When a sheet of SnGeSe4 (-1.2% biaxial strain in its plane) is calculated with PET-OMAD-S (machine-learned potential) (remark: without LO-TO splitting), the maximum zone-center phonon frequency (no LO-TO splitting) is 274 cm-1.
Experiment gives TiCu (P4/nmm) a formation enthalpy of -22.25 kJ/mol (calorimetry). When trigonal TiCu [P3m1, no. 156] is calculated with GGA-PBE (remark: doubtful: it includes the strain energy of another functional's geometry), the enthalpy of formation is 0.10 eV atom⁻¹.
In experiments on unstrained ZnS (F-43m), the volume is 19.84 Å³/atom (diffraction). When sphalerite (ZnS) (-1% biaxial strain in the (111) plane) is calculated with Stillinger-Weber (force field), the V/N is 19.6 Å³/atom.
When PNbS4 [I-4] is calculated with SevenNet-l3i5 (machine-learned potential), the minimum optical phonon frequency ω_min at the Γ point (imaginary modes negative) is 69.76 cm-1.